We ran r2SCAN on trigonal ordered Hf0.5Ti0.5SnC2 in P3m1 (remark: without LO-TO splitting) and found that its top optical phonon is 736 cm⁻¹.

We ran SCAN on tetragonal YNiHgSn2 intermetallic in I-4m2 and found that its density of states within about 0.2 eV of the Fermi level is 0.258 states/eV per atom.

We ran HSE06 on rhombohedral Mg3GeN3 in R-3 and found that its computed smallest direct gap is 3.333 eV and its hole mass (harmonic mean over directions) is 1.148 m_e.

When rhombohedral CsYSSe in R3m is calculated with PBEsol, the bulk modulus is 42 GPa.

We ran PBEsol on tetragonal Zn2GeTe4 in I-4 and found that its shear modulus (Hill average) is 21.27 GPa, its Young's modulus (Hill average) is 53.46 GPa, its elastic constant C11 is 56.67 GPa, its elastic constant C12 is 31.50 GPa and its elastic constant C13 is 25.31 GPa.

We ran SOGGA11 on rhombohedral RbCeS2 (rubidium cerium sulfide) in R-3m (remark: doubtful: the gap is so narrow that the bands may be crossed or inverted) and found that its computed band gap is 0.13 eV.

We ran HSE03 on orthorhombic B4NAs3 in Pmm2 and found that its computed smallest direct gap is 0.645 eV.

When orthorhombic tin monosulfide (SnS) in Cmc21 (-1.5% biaxial strain in the (001) plane) is calculated with r²SCAN+rVV10, the longest distance from S to its first shell of neighbours is 2.641 Å and the strain normal to the (001) plane is 1.871 %.

We ran r2SCAN on tetragonal Ti2Rh intermetallic in I4/mmm (+1% biaxial strain in the (100) plane, other dimensions held) and found that its mean distance to the nearest neighbour is 2.692 Å, its shortest distance from Rh to its first shell of neighbours is 2.692 Å and its longest distance from Rh to its first shell of neighbours is 2.692 Å.

We ran r2SCAN on rhombohedral ordered Ge0.375Si0.625 in R3m and found that its computed smallest direct gap is 1.107 eV.

When tetragonal LiNiP (lithium nickel phosphide) in P4/nmm (on the lattice of RhNiP) is calculated with WC, the computed band gap is 0.00 eV.

When orthorhombic Hf2NbN (hafnium niobium nitride) in Cmmm is calculated with HSE06 (remark: without LO-TO splitting), the top optical phonon is 668 cm⁻¹.

We ran TM on NaAg2BiBr6 in R3 and found that its mean electron mass is 1.02 electron masses.

We ran BEEF-vdW on KSO4 in P-1 and found that its volume is 16.3 Å³ per atom. In the lab, KSO4 (P-1) shows a volume of 14.60 Å³/atom (diffraction).

When hexagonal V2NSb in P63/mmc is calculated with PBEsol, the energy of formation is -0.66 eV per atom.

We ran PBEsol on Nd3SnN in Pm-3m and found that its net moment is 2.17 μB per atom.

We ran PET-OMAD-S (machine-learned potential) on cubic RhAsSe in P213 (-0.75% biaxial strain in the (111) plane) and found that its energy relative to the unstrained cell is 1.394 meV/atom and its mean in-plane stress, positive in tension is -1.776 GPa.

When Ag2Zn2AlGaTe6 in P1 is calculated with PBEsol, the computed band gap is 0.29 eV.

When rhombohedral ordered HfGa0.5Al1.5 in R-3m is calculated with v2-sregTM, the density of states within about 0.2 eV of the Fermi level is 0.338 states/eV per atom.

We ran PET-MAD-S 1.6 (machine-learned potential) on tetragonal YAgTe2 (yttrium silver telluride) in P-421m and found that its volume is 29.8 Å³ per atom.

We ran SG4 on tetragonal WRhCu2 intermetallic in P4/mmm and found that its lowest optical phonon at the zone centre (negative if imaginary) is 121.7 cm⁻¹.

When monoclinic zirconium trisulfide (ZrS3) in P21/m (+1% uniaxial strain along [100]) is calculated with LDA, the energy relative to the unstrained cell is 0.673 meV/atom and the uniaxial stress, positive in tension is 1.086 GPa.

When trigonal Y3AsS2 in P-3m1 (on the lattice of Sc3AsS2) is calculated with PBEsol, the resistivity from phonons at 300 K (in the basal plane) is 12.62 μΩ cm, the resistivity from phonons at 300 K (along c) is 14.88 μΩ cm, the electron-phonon coupling constant λ is 0.331 and the electrons' mean free path at 300 K is 10.77 nm.

When orthorhombic Mo3Al intermetallic in Cmcm is calculated with LDA, the density of states within about 0.2 eV of the Fermi level is 0.892 states/eV per atom.

We ran rev-vdW-DF2 on rhombohedral ordered GaTe0.5Se0.5 in R3m (remark: without LO-TO splitting) and found that its top optical phonon is 281 cm⁻¹.

When CaMnCl6 in C2 is calculated with TASK, the net moment is 0.38 μB per atom.

When tetragonal ordered Cs0.5K0.5GaPb in P4mm is calculated with PBEsol, the lowest optical phonon at the zone centre (negative if imaginary) is 27.84 cm⁻¹.

When tetragonal Li2Bi2O2SSe in P4mm is calculated with r²SCAN+rVV10 (remark: without LO-TO splitting), the top optical phonon is 496 cm⁻¹.

When trigonal LaAuZnAs2 (lanthanum gold zinc arsenide) in P3m1 is calculated with PBEsol (remark: without LO-TO splitting), the top optical phonon is 193 cm⁻¹.

We ran r2SCAN on cubic Be3ZnSe4 (beryllium zinc selenide) in P-43m (at 10 GPa) (remark: without LO-TO splitting) and found that its top optical phonon is 620 cm⁻¹.

We ran HSE06 on monoclinic AgAl intermetallic in Pm and found that its volume is 16.7 Å³ per atom. In experiments on AgAl (R-3m), the volume is 17.18 Å³/atom (diffraction).

We ran HSE06 on AuCu I (+2% uniaxial strain along [100]) (remark: doubtful) and found that its energy relative to the unstrained cell is 3.095 meV/atom.